Crystal; Symmetry; System; Method; Remark; Result; expt.
Cu2HgPbS4; I-42m; at 1 GPa; DFT-r2SCAN; -; lowest Γ-point phonon frequency excluding acoustic modes (imaginary reported as negative) 43.98 cm-1; -
orthorhombic Cr2MoIr6Zn3; Cmmm; -; DFT-HSE06; -; volume 13.6 Å³/atom; -
SrCa3Te2S2; Cmmm; -0.75% biaxial strain in the (001) plane; DFT-HSE06; -; calculated minimum vertical band gap 2.663 eV; -
trigonal MgLaNi2Sb2; P-3m1; with the lattice vectors of MgLaNi2As2; DFT-r2SCAN; without LO-TO splitting; top zone-centre optical mode 339 cm-1; -
tetragonal Sb (antimony); P4/mmm; -; CHGNet 0.3.0 (machine-learned potential); -; highest Γ-point phonon frequency of the simulation cell 66.43 cm-1; -
4H-elemental silver; -; -; GFN1-xTB (tight binding); -; volume 18.9 Å³/atom; volume 18.04 Å³/atom (diffraction)
orthorhombic K2NaBr3; Immm; -; DFT-PBEsol; -; formation energy from the elements -1.78 eV atom⁻¹; -
hexagonal TlCoCl3 (thallium cobalt trichloride); P63/mmc; -; DFT-r2SCAN; -; maximum local spin moment 2.616 Bohr magnetons; -
BaMgCu; P4/nmm; -; DFT-PBEsol; -; "lowest Γ-point phonon frequency excluding acoustic modes (imaginary reported as negative) 49.06 cm-1; phonon-limited basal-plane resistivity at 300 K 21.99 μΩ·cm; electron-phonon interaction constant lambda 0.439; electronic MFP λe (T = 300 K) 5.977 nm"; -
RhCo4; I4/m; -; HSE03; -; "N(E) within ~0.4 eV of EF 0.509 states/eV per atom; spin polarization near the Fermi level -50.46 %; maximum local spin moment 2.089 Bohr magnetons"; -
InAg4Sn; C2/m; -; DFT-PBEsol; -; volume 18.8 Å³/atom; -
trigonal SrMgCu2Zn2; P-3m1; -; PET-OMAD-S (machine-learned potential); -; volume 18.9 Å³/atom; -
orthorhombic ordered NbMo0.5W0.5; Ama2; -; vdW-DF3-opt1; -; N(E) within ~0.4 eV of EF 0.989 states/eV per atom; -
FeB; P-6m2; -; DFT (LDA); -; lowest Γ-point phonon frequency excluding acoustic modes (imaginary reported as negative) 594.5 cm-1; -
hexagonal ordered Ta2CSi0.5Ge0.5; P-6m2; -; DFT-HSE06; -; formation energy from the elements -0.62 eV atom⁻¹; -
tetragonal K3In2Cl5; I4/mmm; -; DFT-PBEsol; -; ΘD (elastic) 182.2 K; -
FeCo2Ga; Fm-3m; -; DFT (LDA); -; "N(E) within ~0.2 eV of EF 0.500 states/eV per atom; average Fermi velocity 3.818 10⁵ m/s; spin polarization near the Fermi level -10.38 %; maximum local spin moment 2.584 Bohr magnetons"; -
tetragonal HfTaIr4Zn2; P4/mmm; -; HISS; -; N(E) within ~0.2 eV of EF 0.205 states/eV per atom; -
orthorhombic Ni2CuAl; Pmmm; -; DFT-PBEsol; without LO-TO splitting; top zone-centre optical mode 336 cm-1; -
hexagonal Zr2N2Se; P63/mmc; at a pressure of 8 GPa; DFT (LDA); -; lowest Γ-point phonon frequency excluding acoustic modes (imaginary reported as negative) 86.72 cm-1; -
Mg2V2O7; P-1; -1% biaxial strain in the (010) plane; PET-MAD-S 1.6 (machine-learned potential); -; "ΔE vs. the undeformed cell 1.345 meV atom⁻¹; average in-plane stress (tensile positive) -1.771 GPa"; -
tetragonal Zr2TiCu; P4/mmm; -; DFT-r2SCAN; -; "ab-plane ρ × λ 14.03 10⁻¹⁶ Ω m²; c-axis resistivity scaling figure of merit (ρ0λ) 25.73 10⁻¹⁶ Ω m²"; -
trigonal Na2TeI6; P-31m; -; vdW-DF3-opt1; -; formation energy from the elements -0.97 eV atom⁻¹; -
tetragonal Si2CGe; I-42d; -; DFT-HSE06; -; calculated minimum vertical band gap 1.170 eV; -
cubic KBaAs; F-43m; -; PET-OMat-S (machine-learned potential); -; bulk modulus B0 20 GPa; -
trigonal BaMg5P4; P-3m1; uniaxially strained by +2.25% along [1-100]; DFT-r2SCAN; -; volume 22.4 Å³/atom; -
KLi2Sb; Fm-3m; -; HSE12; -; "calculated minimum vertical band gap 2.598 eV; hole effective mass (harmonic mean over directions) 0.252 m0; VRH shear modulus G 13.60 GPa; E_Hill 35.01 GPa; c11 61.57 GPa; c12 10.30 GPa"; -
trigonal WAlN2; P3m1; -; DFT-HSE06; -; formation energy from the elements -0.57 eV atom⁻¹; -
triclinic ordered CuIn0.5Al0.5S0.5Se1.5; P1; -; DFT-r2SCAN; -; "cell parameter a 5.621 Å; unit-cell edge length b 5.625 Å; unit cell dimension c 6.856 Å; D_calc 5.036 g/cm³; mean NN distance 2.356 Å"; -
tetragonal Nb2Rh; I4/mcm; -; DFT-PBEsol; -; "lowest Γ-point phonon frequency excluding acoustic modes (imaginary reported as negative) 120.6 cm-1; phonon-limited basal-plane resistivity at 300 K 51.94 μΩ·cm; c-axis electron-phonon resistivity at 300 K 54.40 μΩ·cm; electron-phonon interaction constant lambda 0.492; electronic MFP λe (T = 300 K) 3.354 nm"; -
rhombohedral ordered Sc0.5Ga0.5N; R-3m; uniaxially strained by +0.8% along [11-20]; DFT-r2SCAN; -; "unit cell dimension c 14.86 Å; D_calc 5.655 g/cm³; mean NN distance 2.153 Å; distance from gallium to the closest atom in its first coordination shell 2.134 Å; d_max from Ga to its first coordination shell 2.171 Å; mean lateral strain ε_lat -0.220 %"; -
Ge6SSeTe4; P3m1; -; rVV10; -; lowest Γ-point phonon frequency excluding acoustic modes (imaginary reported as negative) 28.16 cm-1; -